DFT results

- MgAl2O4 spinel (Fd-3m): r2SCAN+rVV10 theoretical band gap 6.19 eV
- enargite-type copper thiophosphate, on the r2SCAN structure: B3LYP theoretical band gap 2.64 eV
- magnetoplumbite-type barium hexaferrite, on the r2SCAN+U structure: PBE0 theoretical band gap 3.44 eV
- Pb2MnO4 (P-421c): rVV10 theoretical band gap 1.40 eV
- Ba2NiWO6 (barium nickel tungstate) (Fm-3m): GGA-PBEsol theoretical band gap 1.46 eV [experimental value: band gap 3.2 eV (powder, UV-visible diffuse reflectance)]
- CeOs4P12 (Im-3): BEEF-vdW theoretical band gap 0.22 eV [experimental value: optical gap 0.3 eV (filled skutterudite, optical)]
- scheelite-type barium molybdate: GGA-PBEsol theoretical band gap 4.05 eV [experimental value: optical gap 4.5 eV (scheelite, powder, ball-milled 5 h at 500 rpm, crystallite size 24 nm, UV-Vis absorption)]
- double perovskite Ba2CoWO6: HSE06, corrected for spin-orbit coupling theoretical band gap 3.03 eV [experimental value: band gap 2.46 eV (powder, diffuse reflectance)]
- monoclinic strontium chromate: revPBE+D3 theoretical band gap 2.76 eV [experimental value: band gap 2.44 eV (powder, UV-visible diffuse reflectance)]
- olivine-type cadmium orthogermanate (Pnma), on the r2SCAN structure: G0W0@r2SCAN theoretical band gap 3.25 eV [experimental value: optical gap 3.15 eV (taken as an indirect transition, at an unstated temperature, from photoelectrolysis spectra)]
- Na2ZnGe2Se6 (I4/mcm), on the r2SCAN+rVV10 structure: HSE theoretical band gap 2.23 eV [experimental value: Na2ZnGe2Se6 (tetragonal): band gap 2.36 eV]
- rock-salt lead sulfide, on the r2SCAN+rVV10 structure: G0W0@r2SCAN theoretical band gap 1.00 eV [experimental value: band gap 0.4 eV (galena)]
- Ti3O5(OH)2 (hydrogen trititanate) (C2/m): revPBE theoretical band gap 3.08 eV [experimental value: Ti3O5(OH)2 (layered trititanate, C2/m): band gap 3.65 eV (nanostructure, UV-vis diffuse reflectance)]
- B20 osmium monosilicide, on the r2SCAN structure: LC-ωPBE theoretical band gap 5.70 eV [experimental value: band gap 0.34 eV (cubic FeSi type, 300 K)]
- Pb3BiV3O12 (Cc): PBE0 theoretical band gap 4.58 eV
- famatinite-type Cu3SbSe4: r2SCANh theoretical band gap 0.00 eV [experimental value: band gap 0.31 eV (300 K, reported gaps scatter widely, probably defects, absorption)]